Simulation summary

Ca4PdIn (C2/c)
functional: rev-vdW-DF2
remark: doubtful: it includes the strain energy of another functional's geometry
E_f: -0.44 eV per atom

Ti6Pb2O (P-3m1, no. 164), Bi on the Pb site (Bi_Pb), 1-in-6 replacement
functional: r²SCAN+SOC
substitutional energy: 0.17 eV

Be3CdZn3S7 (R3m, no. 160), neutral Be vacancy (V_Be) (site 1 of 3), vs. pure elements, 42 atoms/cell
functional: DFT (PBEsol)
defect formation enthalpy ΔHf: 4.26 eV

PbCuF4 (C2/m, no. 12), (010) surface, 11.5 Å slab
functional: optPBE-vdW
remark: doubtful: it includes the strain energy of another functional's geometry
surface energy: 0.46 J m-2

Sc2Ni6B (Fm-3m, no. 225), (111) surface, 8.6 Å slab
functional: PBEsol+DMFT
largest long-lived d-shell local moment in the paramagnetic state: 0.039 μ_B
maximum instantaneous local moment of a d shell: 1.008 μ_B
quasiparticle mass renormalization: 1.245

MgZn2O3 (C2221), (110) surface, 12.9 Å film
functional: PBEsol+D3(BJ)
calculated band gap Eg: 1.33 eV
experimental value: MgZn2O3 (alloy, P63mc): band gap = 3.99 eV (film, optical transmission)

La3GaO (P4/mmm), (110) surface, 5.3 Å film
functional: rMS-RPBEl
density of states N(E) averaged over approximately EF ± 0.2 eV: 0.862 states/eV per atom

SrAg2InGa (Imm2, no. 44)
functional: r²SCAN+SOC
remark: doubtful: it includes the strain energy of another functional's geometry
E_f: -0.34 eV per atom

Mg2GeSiN4 (Pmn21), (010) surface, 11.4 Å film
functional: DFT (PBEsol)
surface energy: 1.46 J m-2

CaP4 (P2_1/c, no. 14), (010) surface, 7.7 Å slab
functional: r²SCAN+D3(BJ)-ATM
calculated band gap Eg: 0.96 eV

Ti4Ir7Si6 (Im-3m, no. 229), Mg on the Ti site (Mg_Ti), 1-in-8 replacement
functional: DFT (PBEsol)
substitutional energy: 0.67 eV

Mg8La (I4/mmm), (110) surface, 6.8 Å film
functional: HSEsol
calculated band gap Eg: 0.00 eV